Crystal; Symmetry; Case; Method; Remark; Result; experiment
trigonal Lu2In3Ga3N8; P3m1; same cell size and shape as Sc2In3Ga3N8; PET-MAD-S 1.6 (machine-learned potential); -; lowest optical phonon frequency at Γ (imaginary shown as negative) 28.71 cm⁻¹; -
cubic K2ZrRuO6; Fm-3m; -; DFT-PBEsol; -; room-temperature resistivity 12.4 μΩ-cm; -
cubic YScAl4; F-43m; -; MACE-MPA-0 (machine-learned potential); -; V/N 19.3 A^3/atom; -
stannite Cu2HgSnSe4; -; -; HISS; -; V/N 24.5 A^3/atom; volume 24.25 Å³/atom (diffraction)
tetragonal Nb2S; P4/nmm; uniaxial strain ε = +3% along [110]; HSE06+D3(BJ); without LO-TO splitting; highest Γ-point phonon frequency 344 cm⁻¹; -
trigonal TiHf3Mo2C3; P3m1; -; MACE-MPA-0 (machine-learned potential); -; "C44 20.00 GPa; Poisson's ratio (Voigt–Reuss–Hill average) 0.362"; -
CsRbGeBr4; I4mm; -2% biaxial strain in the (110) plane; DFT-PBEsol; without LO-TO splitting; highest Γ-point phonon frequency 138 cm⁻¹; -
HfFe4Pd; F-43m; +2.25% shear strain between [110] and [001]; PBEsol+DMFT; -; "largest local d moment surviving at long times in the paramagnet 1.580 Bohr magnetons; largest unscreened (instantaneous) d-shell local moment 2.268 Bohr magnetons; quasiparticle mass enhancement factor m*/mb 3.559"; -
NbV2C2; R-3m; -; MACE-MPA-0 (machine-learned potential); -; "C44 84.89 GPa; Poisson's ratio (Voigt–Reuss–Hill average) 0.289; polycrystalline longitudinal elastic wave velocity vl 7.630 km/s; S-wave velocity of the polycrystalline material 4.153 km/s; Debye temperature from elastic wave velocities 617.6 K"; -
tetragonal LiSr2CuO4; P4/mmm; -; DFT-HSE06; -; "calculated lowest direct band-gap energy E_dir 2.542 eV; harmonic mean of the directional hole effective masses 1.004 mₑ; isotropic shear modulus μ (Hill approximation) 53.80 GPa; Young's modulus (Voigt–Reuss–Hill average) 137.0 GPa; C11 256.5 GPa; C12 29.96 GPa"; -
Sn4ZnTe5; I4; -; DFT-r2SCAN; without LO-TO splitting; highest Γ-point phonon frequency 146 cm⁻¹; -
CdHgZn2Se4; R3m; -; SOGGA; doubtful: the gap is so narrow that the bands may be crossed or inverted; calculated lowest direct band-gap energy E_dir 0.061 eV; -
ThOsH6; R-3m; -; DFT-PBEsol; -; "isotropic shear modulus μ (Hill approximation) 65.16 GPa; Young's modulus (Voigt–Reuss–Hill average) 163.6 GPa; C11 235.7 GPa; C12 69.33 GPa; C13 64.84 GPa"; -
monoclinic InNbO4; C2/m; -; DFT-PBEsol; without LO-TO splitting; highest Γ-point phonon frequency 882 cm⁻¹; InNbO4 (P2/c): highest zone-centre phonon 817 cm⁻¹ (powder, Raman spectroscopy)
monoclinic La2CoRh2Ni; C2/m; uniaxial ε_[010] = +1.6%, ε⊥ = 0; TM; -; near-Fermi-level density of states (DOS, window half-width ≈ 0.2 eV) 0.792 states/eV per atom; -
orthorhombic LaYO3; Pnma; 6 GPa; rev-vdW-DF2; -; calculated lowest direct band-gap energy E_dir 4.482 eV; -
hexagonal HfCuZn; P-6m2; -; HSE03; -; "near-Fermi-level density of states (DOS, window half-width ≈ 0.2 eV) 0.601 states/eV per atom; average Fermi velocity 4.931 10⁵ m/s"; -
rhombohedral PdAl; R-3m; -; DFT (LDA); -; V/N 13.8 A^3/atom; -
trigonal KCdYF6; P312; -; DFT-HSE06; -; effective mass of electrons 0.65 mₑ; -
tetragonal V7Cr; I4/mmm; under biaxial strain of +3% in the (001) plane; DFT-HSE06; -; lowest optical phonon frequency at Γ (imaginary shown as negative) 132.2 cm⁻¹; -
tetragonal MgZr3; I4/mmm; under biaxial strain of +1.5% in the (001) plane; BEEF-vdW; -; lowest optical phonon frequency at Γ (imaginary shown as negative) 111.8 cm⁻¹; -
tetragonal TiTa2Nb5; I4/mmm; -; HISS+SOC; -; near-Fermi-level density of states (DOS, window half-width ≈ 0.2 eV) 1.159 states/eV per atom; -
orthorhombic W5Cu; Cmmm; -; EAM (force field); -; frequency of the highest optical mode at Γ in the computed cell 235.8 cm⁻¹; -
monoclinic Rb2SnF2Cl4; C2/m; same cell size and shape as Rb2GeF2Cl4; DFT-PBEsol; -; lowest optical phonon frequency at Γ (imaginary shown as negative) -43.76 cm⁻¹; -